- Li2VO3 (C2/m): r2SCAN+U, at 300 K with vibrations V(300 K) from r2SCAN+U including phonons 8.76 Å³ per atom
- Li5V3O8 (C2/m): r2SCAN+U, at 300 K with vibrations V(300 K) from r2SCAN+U including phonons 8.71 Å³ per atom
- CaMn4O5 (#87): r2SCAN+U, at 300 K with vibrations V(300 K) from r2SCAN+U including phonons 11.67 Å³ per atom
- Y2Mo2O7 (#88): r2SCAN+U, at 300 K with vibrations V(300 K) from r2SCAN+U including phonons 12.56 Å³ per atom; vs measured: Y2Mo2O7 (Fd-3m): volume 12.17 Å³/atom (diffraction)
- CaMn2O3 (#164): r2SCAN+U, at 300 K with vibrations V(300 K) from r2SCAN+U including phonons 12.00 Å³ per atom
- Y4Cr2NbSbO14 (C2): r2SCAN+U, at 300 K with vibrations V(300 K) from r2SCAN+U including phonons 12.18 Å³ per atom
- TiTaO4 (#109): r2SCAN+U, at 300 K with vibrations V(300 K) from r2SCAN+U including phonons 11.50 Å³ per atom
- AlTiSbO6 (#102): r2SCAN+U, at 300 K with vibrations V(300 K) from r2SCAN+U including phonons 10.39 Å³ per atom
- NiO2 (Fd-3m): r2SCAN+U, at 300 K with vibrations V(300 K) from r2SCAN+U including phonons 10.11 Å³ per atom
- LiCuO2 (#141): r2SCAN+U+rVV10, at 300 K with vibrations V(300 K) from r2SCAN+U including phonons 8.43 Å³ per atom